Simulation summary

Crystal & Space group & Case & Method & Remark & Result & experiment \\
\hline
AlN & F-43m, No. 216 & - & PBE+D3(BJ) & - & Poisson's ratio (Voigt–Reuss–Hill average) 0.240; empirical Vickers hardness estimate 18.62 GPa; polycrystalline longitudinal elastic wave velocity v_l 10.51 km/s; transverse sound velocity v_t of the polycrystalline aggregate 6.143 km/s; elastic Debye temperature θ_D 928.7 K & AlN (P63mc): longitudinal speed of sound = 10.73 km/s (ceramic, sample density 3.254 g/cm3); AlN (hexagonal, P63mc): Poisson's ratio = 0.25 (ceramic), Knoop hardness = 1230 kgf/mm² (load 1 kgf); AlN (wurtzite, P63mc): transverse speed of sound = 6333 m/s, Debye temperature = 950 K (0 K, calorimetric) \\
TlGaBi2 & P4/mmm, No. 123 & - & r2SCAN meta-GGA & - & density of states within about 0.2 eV of the Fermi energy 0.414 states/eV per atom & - \\
LiSbS2 & Pmmm, No. 47 & external pressure of 8 GPa & DFT (PBEsol) & - & longest Li–neighbour distance in the first coordination sphere 2.274 Å; ΔV/V_0 -12.99 % & - \\
LiSr3IrO6 & R-3c, No. 167 & (0001)-plane biaxial strain: +1%, cell clamped out of plane & DFT (PBE) & - & density of states within about 0.4 eV of the Fermi energy 0.368 states/eV per atom; near-E_F spin polarization -59.79 %; largest atomic spin magnetic moment 1.099 Bohr magnetons & - \\
W4BO & I-4m2, No. 119 & - & PET-MAD-S 1.6 (machine-learned potential) & - & softest optical mode frequency at q = 0 (negative if unstable) 98.54 cm-1 & - \\
LaYAl2O6 & R32, No. 155 & - & r2SCAN meta-GGA & - & computed minimum direct band gap 5.100 eV & - \\
1T-HfSe2 & P-3m1 & at 4 GPa & PET-OMat-S+D3(BJ) (machine-learned potential) & - & V/N 22.4 Å³/atom & - \\
Cu3Al & Pmmn, No. 59 & +1% (010) biaxial strain & EAM (force field) & - & energy relative to the unstrained structure 1.748 meV/atom; ⟨σ_∥⟩ (tension positive) 2.288 GPa & - \\
Au3CuSn4 & Pmma, No. 51 & uniaxial strain ∥ [001]: +3%, transverse dimensions constant & DFT (PBEsol) & - & density of states within about 0.4 eV of the Fermi energy 0.376 states/eV per atom & - \\
Ge2C3 & R3m, No. 160 & -2.25% (0001) biaxial strain & rev-vdW-DF2 & - & computed electronic band gap 0.00 eV & - \\
CaHfAs2 & R-3m, No. 166 & +1% (0001) biaxial strain & MACE-MPA-0 (machine-learned potential) & - & energy relative to the unstrained structure 1.900 meV/atom; ⟨σ_∥⟩ (tension positive) 1.312 GPa & - \\
face-centered cubic Sn & - & - & MACE-MPA-0 (machine-learned potential) & - & V/N 27.5 Å³/atom & Sn (I41/amd): volume = 27.06 Å³/atom (298 K, diffraction) \\
Bi2Se2Te & - & two-dimensional (2D) nanosheet, both in-plane lattice constants changed by +2% & HSE06@PBE & - & ionization potential (IP) 6.37 eV & - \\
NaBaZrBiO6 & F-43m, No. 216 & +2.4% (001) biaxial strain & DFT (PBE) & doubtful & hole effective mass (harmonic mean over directions) 1.526 m_0 & - \\
HfWTi2O8 & Cm & - & DFT (PBEsol) & - & E_form -2.95 eV/atom & - \\
BaCaTi2O6 & Fm-3m, No. 225 & +0.75% (111) biaxial strain & rigid-ion Morse (force field) & - & energy relative to the unstrained structure 1.589 meV/atom; ⟨σ_∥⟩ (tension positive) 2.757 GPa & - \\